Q: What does HSE06 give for AlGaS2Te (Pmm2, orthorhombic) (+3% shear strain between [100] and [001])?
A: The nearest-neighbor distance averaged over all atoms is 2.343 Å, the minimum first-shell coordination distance d_min of Al is 2.269 Å and the longest center-to-vertex distance in the Al coordination polyhedron is 2.563 Å.

Q: What does MACE-MPA-0 (machine-learned potential) give for Ti5In4Ge (P4/mmm)?
A: The Voigt–Reuss–Hill shear modulus is 47.71 GPa, the E_VRH is 124.0 GPa, the elastic stiffness constant C11 is 165.1 GPa, the elastic stiffness constant C12 is 58.65 GPa, the elastic stiffness constant C13 is 82.60 GPa and the elastic stiffness constant C33 is 151.0 GPa.

Task: estimate the MACE-MPA-0 (machine-learned potential) result for Ti10Mn8FeMo (I4/mmm, tetragonal).
Answer: elastic stiffness constant C44 48.41 GPa, VRH Poisson's ratio 0.327, longitudinal wave velocity of the polycrystalline aggregate 6.165 km s⁻¹, polycrystalline transverse sound velocity 3.126 km s⁻¹ and Θ_D (elastic) 438.6 K

Q: What does PBEsol give for Y4Ta3NbO16 (C2, monoclinic)?
A: The calculated band-gap energy is 3.67 eV.

Q: What does PBEsol give for KB2BiO6 (R-3, rhombohedral)?
A: The calculated direct gap E_g,dir is 2.178 eV.

Q: What does MACE-MPA-0 (machine-learned potential) give for Ni5Cu4In2Sb (P3m1, trigonal)?
A: The E_f is 0.04 eV per atom.

Q: What does rVV10 give for Pd2InTe (P-6m2, hexagonal)?
A: The E_f is -0.37 eV per atom.

Q: What does HSE06 give for NaH2PO4 (Fdd2)?
A: The volume per atom is 10.2 Å^3/atom.
When NaH2PO4 (P21/c) is measured, the volume is 11.51 Å³/atom (diffraction).

Task: estimate the r²SCAN result for In3Au2Sb5 (C2/m).
Answer: density 8.569 g/cc, nearest-neighbor distance averaged over all atoms 2.878 Å, lattice constant a 14.04 Å, b lattice parameter 4.158 Å, unit-cell edge length c 10.33 Å and interaxial angle β in the conventional cell 120.0 degrees

Task: estimate the HSE06 result for TiNi3 (Pmmn).
Answer: Θ_D (elastic) 469.3 K

Q: What does MACE-MPA-0 (machine-learned potential) give for AgSmS2 (R-3m, rhombohedral)?
A: The E_f is -1.27 eV per atom.

Q: What does r2SCAN0 give for MgPb3S2SeTe (I4mm, tetragonal) (+1.6% uniaxial strain along [110])?
A: The absorption edge at α = 10 μm⁻¹ is 2.828 eV, the reflectance R at λ = 589 nm is 31.14 %, the n(589 nm) is 3.525, the extinction coefficient κ (λ = 589 nm) is 0.001, the n(193 nm) is 1.470 and the extinction coefficient κ (λ = 193 nm) is 2.198.

Q: What does r²SCAN give for MnSn2 (I4/mcm, tetragonal) (-1.2% biaxial strain in the (110) plane)?
A: The lattice constant a is 6.740 Å, the unit-cell edge length c is 5.587 Å, the density is 7.654 g/cc, the nearest-neighbor distance averaged over all atoms is 2.852 Å, the minimum first-shell coordination distance d_min of Sn is 2.865 Å and the longest center-to-vertex distance in the Sn coordination polyhedron is 3.592 Å.
Experiment gives unstrained MnSn2 (CuAl2 (C16) type, I4/mcm) a = 6.659 Å (X-ray diffraction).

Q: What does MACE-MPA-0 (machine-learned potential) give for BaMoSe3 (P63/mmc, hexagonal) (at 4 GPa)?
A: The volume per atom is 23.6 Å^3/atom.

Q: What does r²SCAN give for zircon-type HfSiO4 (+0.5% uniaxial strain along [001]) (remark: doubtful: two programs disagree under PBEsol)?
A: The hole conductivity effective mass (directional harmonic mean) is 2.226 m_e.

Task: estimate the HSE06 result for CuAlS2 (P42/m, tetragonal).
Answer: E_f -0.87 eV per atom

Q: What does PET-MAD-S 1.6 (machine-learned potential) give for Ti2CuAl2 (I4mm, tetragonal) (+1% biaxial strain in the (001) plane)?
A: The strain energy is 1.451 meV/atom and the mean in-plane stress σ_∥ (positive = tensile) is 1.501 GPa.

Q: What does r²SCAN give for Ta7Ru (I4/mmm, tetragonal)?
A: The density is 16.38 g/cc, the nearest-neighbor distance averaged over all atoms is 2.804 Å, the lattice constant a is 4.606 Å, the unit-cell edge length c is 13.07 Å and the average distance from the Ta site to the atoms in its nearest-neighbour shell is 2.957 Å.

Q: What does HSE06+D3(BJ) give for ZnSeO4 (I41/a) (+1.5% uniaxial strain along [100], other dimensions held)?
A: The calculated direct gap E_g,dir is 4.293 eV and the optical transition energy (median) is 11.28 eV.

Task: estimate the optB86b-vdW result for FeCoB2 (Amm2) (+3% biaxial strain in the (100) plane).
Answer: calculated band-gap energy 0.00 eV

Task: estimate the SevenNet-0 (machine-learned potential) result for In5Ga3P4As4 (Cm, monoclinic) (+1% biaxial strain in the (010) plane).
Answer: strain energy 1.533 meV/atom and mean in-plane stress σ_∥ (positive = tensile) 0.956 GPa

Q: What does r²SCAN give for HfZrTi2V2Ru2 (P-4m2, tetragonal)?
A: The N(E) within ~0.4 eV of E_F is 0.657 states/eV per atom and the maximum local spin moment is 2.320 Bohr magnetons.

Task: estimate the WC result for SnPtS2Te2 (Imm2, orthorhombic) (-2% uniaxial strain along [010]).
Answer: N(E) within ~0.4 eV of E_F 0.238 states/eV per atom

Q: What does HISS give for Pt2NiAgCo8 (P2/m, monoclinic) (-2% uniaxial strain along [010])?
A: The N(E) within ~0.4 eV of E_F is 0.231 states/eV per atom, the spin polarisation near the Fermi level is -30.91 % and the maximum local spin moment is 2.289 Bohr magnetons.

Task: estimate the r²SCAN result for Cu2GaFeO4 (P-6m2, hexagonal) (+0.75% shear strain between [1-100] and [0001]).
Answer: calculated band-gap energy 0.51 eV
When CuGa0.5Fe0.5O2 (alloy, delafossite, R-3m) is measured, the optical gap is 3.4 eV (film, direct).

Task: estimate the DD-r2SCANH result for ordered MgSe0.5S0.5 (P-4m2, tetragonal).
Answer: calculated band-gap energy 4.73 eV

Task: estimate the r²SCAN result for CsK2Cu3C6 (C2/m, monoclinic).
Answer: conduction-band effective mass 0.48 m_e

Q: What does r²SCAN give for BaCoC2O6 (R-3m, rhombohedral) (spins alternating (10-10) planes)?
A: The density is 4.299 g/cc and the nearest-neighbor distance averaged over all atoms is 1.525 Å.

Task: estimate the HSE06 result for BaHfS4 (C2/c, monoclinic).
Answer: volume per atom 29.8 Å^3/atom

Task: estimate the PBEsol+SOC result for Ba2CoSeO6 (Fm-3m, cubic).
Answer: N(E) within ~0.2 eV of E_F 0.664 states/eV per atom, maximum local spin moment 2.488 Bohr magnetons and maximum absolute local orbital moment 0.352 Bohr magnetons

Q: What does BLYP give for ZnInPSe (R3m)?
A: The frequency of the lowest Γ-point optical mode (negative values denote imaginary frequencies) is 54.46 1/cm.

Task: estimate the PBEsol result for Cr5Rh (P4/mmm, tetragonal) (remark: doubtful).
Answer: E_f 0.06 eV per atom